DFT results

When elpasolite Rb2NaCrF6 is calculated with hybrid DFT (HSE06), the calculated band gap is 5.8 eV.

When ZrCoGe(010) [Pnma] (9.7 Å thick layer) is calculated with DFT-PBEsol, the calculated band gap is 0.0 eV.

We ran WC on the (10-10) surface of Ti3Co2Al3 [P-62m] (11.6 Å film) and found that its calculated band gap is 0.0 eV.

We ran r2SCANh on HgAl2Se2Te2 [C2] and found that its calculated band gap is 2.0 eV.

When IrIn2 [Fm-3m] is calculated with DFT-PBEsol, the calculated band gap is 0.0 eV.

When a (001) film of Co2Pt (about 11 Å thick, with Rh for the outermost Co) is calculated with HISS, the calculated band gap is 0.0 eV.

When Ti6ZnAs2 [P-62m] is calculated with DFT (r2SCAN), the calculated band gap is 0.0 eV.

When ZnS [Cm] is calculated with hybrid DFT (HSE06), the calculated band gap is 3.3 eV. In the lab, ZnS (phase not stated) shows a band gap of 3.66 eV (direct, bulk).

We ran r2SCAN+SOC on BaRh2Zn2(100) [I4/mmm] (11.2 Å thick layer) and found that its calculated band gap is 0.0 eV.

When YWN3 [C2/c] is calculated with DFT (r2SCAN), the calculated band gap is 2.7 eV.

When Mg3S2Se(010) [Cc] (12.2 Å thick layer) is calculated with hybrid DFT (HSE06), the calculated band gap is 4.0 eV.

When the (100) surface of VCu3O6 [Cmc21] (7.9 Å film) is calculated with HSEsol, the calculated band gap is 2.1 eV.

We ran TPSS on Mg2NiS2O2 [Cmmm] and found that its calculated band gap is 0.0 eV.

We ran GAM on PtTe2 (platinum ditelluride) [C2/m] and found that its calculated band gap is 0.0 eV. In the lab, PtTe2 (layered 1T, P-3m1) shows a band gap of 0.5 eV (monolayer, scanning tunneling spectroscopy).

When TiNi3Al4 [I4/mmm] is calculated with hybrid DFT (HSE06), the calculated band gap is 0.0 eV.

We ran hybrid DFT (HSE06) on Mg4PtPdGe2 [P-6m2] and found that its calculated band gap is 0.0 eV.

When CsRbLiDyBr6 [Pmmm] is calculated with DFT-PBEsol, the calculated band gap is 0.2 eV.

When RuRhTe4(001) [P21/c] (12.8 Å thick layer) is calculated with DFT-PBEsol, the calculated band gap is 0.0 eV.

When Sn2SbTe3Se [C2] is calculated with DFT-PBEsol, the calculated band gap is 0.0 eV.

We ran DFT (r2SCAN) on MgZnBiSbN4 [Pc] and found that its calculated band gap is 1.2 eV.

When a thin film exposing the (001) face of HfNb6Mo2 (≈9-Å-thick layer, indices in the ordered crystal's lattice basis) is calculated with HSEsol+SOC, the calculated band gap is 0.0 eV.

When SnPb2Cd2S5 [Cm] is calculated with hybrid DFT (HSE06), the calculated band gap is 1.8 eV.

We ran hybrid DFT (HSE06) on ZrNiCuAl(110) [F-43m] (6.5 Å thick layer) and found that its calculated band gap is 0.0 eV.

When BaAu2InBi(100) [I-4m2] (7.0 Å thick layer) is calculated with hybrid DFT (HSE06), the calculated band gap is 0.0 eV.